Simulation summary

Formula	Symmetry	System	Method	Remark	Result	expt.
tetragonal Rh2PtIn	No. 139	Ag_In, 1 in 8	HSE06	-	substitution energy 2.08 eV	-
L12 TiPd3	No. 221	Pt_Ti, 1 in 8	LAK	doubtful: the average over energy may be far from the value at the Fermi level itself, and can even change the other way	near-Fermi-level density of states (DOS, window half-width ≈ 0.4 eV) 0.428 states/eV per atom	-
hexagonal TiRhAs	No. 189	(10-10) surface plane, 5.6 Å film	r2SCAN	-	workfunction 4.11 eV	-
tetragonal Ba2NiO4	No. 139	-	WC	-	calculated Eg 0.00 eV	-
triclinic CaPb3Zr4O12	No. 1	neutral Va_Zr (site 3 of 4), 40-atom cell	HSE06	-	avg. 1NN radial relaxation around the defect (+ outward, − inward) 0.286 Å; maximum host-atom displacement 0.774 Å	-
monoclinic Li3Cu2O4	No. 12	-	PBEsol	-	formation enthalpy -1.33 eV per atom	-
Sr2ScSbO6	-	(010) slab, about 11 Å thick	HSE06	-	EA 3.27 eV	-
tetragonal CaMgSb	No. 139	-	MS-PBEl	doubtful: it includes the strain energy of another functional's geometry	formation enthalpy -0.73 eV per atom	-
trigonal Mg2CoBr6	No. 162	free-standing 2D crystal, 2 layers	HSE06	-	calculated Eg 3.78 eV	-
A15 Nb3Si	No. 223	Sb_Nb, 1 in 24	optB86b-vdW	doubtful: it includes the strain energy of another functional's geometry	substitution energy 0.55 eV	-
monoclinic Sr2Sb2O2S3	No. 12	neutral Va_O, 27-atom cell	HSE06	-	calculated maximum bandgap in the neighbourhood of the Fermi energy 1.479 eV; calculated energy separation between the highest filled and lowest empty states 1.479 eV	undoped Sr2Sb2O2S3 (P21/c): band gap = 2.44 eV (powder, diffuse reflectance)
tetragonal YMnAu4	No. 123	(110) surface plane, 10.0 Å film	PBEsol	-	near-Fermi-level density of states (DOS, window half-width ≈ 0.2 eV) 0.506 states/eV per atom; spin polarization near EF -23.48 %; largest atomic spin magnetic moment 4.065 μB	-
VOF2	Imm2	sheet, 1 layer	PBEsol+DMFT	-	calculated Eg 1.20 eV	-
D022 TaAl3	-	Ag_Ta, 1 in 9	HSEsol+SOC	-	near-Fermi-level density of states (DOS, window half-width ≈ 0.4 eV) 0.162 states/eV per atom	-
VRuRhZn	F-43m	(110) surface, 6.3 Å film	r2SCAN	-	near-Fermi-level density of states (DOS, window half-width ≈ 0.2 eV) 0.856 states/eV per atom	-
Ga5P4Sb	Cm	-	SevenNet-0 (machine-learned potential)	-	mean atomic volume 22.1 Å^3/atom	-
triclinic Na4NiTeO6	No. 2	neutral Va_O (site 3 of 6), 48-atom cell	PBEsol+DMFT	-	largest lasting magnetic moment of any d shell in the paramagnetic regime 1.890 μB; maximum short-time (τ = 0) d-shell moment 1.921 μB	-
tetragonal V5Ru2Fe	No. 139	(100) surface plane, 10.3 Å film	r2SCAN	-	γ_surf 2.98 J/m2	-
HfRhAs	-	(10-10) slab, about 11 Å thick (on the ordered crystal's own axes), with Ti for the outermost Hf	HSE06	-	near-Fermi-level density of states (DOS, window half-width ≈ 0.2 eV) 0.286 states/eV per atom	-
α-Zn3P2	-	Te_P (site 1 of 3), 1 in 16	PBEsol	-	calculated maximum bandgap in the neighbourhood of the Fermi energy 0.234 eV; calculated energy separation between the highest filled and lowest empty states 0.000 eV	undoped Zn3P2 (P42/nmc): band gap = 1.5 eV
hexagonal ScV2B6	No. 191	neutral Va_V, 27-atom cell, from the pure elements	LDA	doubtful: it includes the strain energy of another functional's geometry	defect formation enthalpy ΔHf 4.19 eV	-
tetragonal AlBN2	No. 115	-	r²SCAN0	-	calculated maximum bandgap in the neighbourhood of the Fermi energy 5.052 eV; calculated energy separation between the highest filled and lowest empty states 5.052 eV	-
tetragonal SrAgSi	No. 119	neutral Si_Ag, 30-atom cell, from the pure elements	PBEsol	-	defect formation enthalpy ΔHf -0.68 eV	-
4H-Ge	-	-	HSE06	-	calculated maximum bandgap in the neighbourhood of the Fermi energy 0.650 eV; calculated energy separation between the highest filled and lowest empty states 0.650 eV	-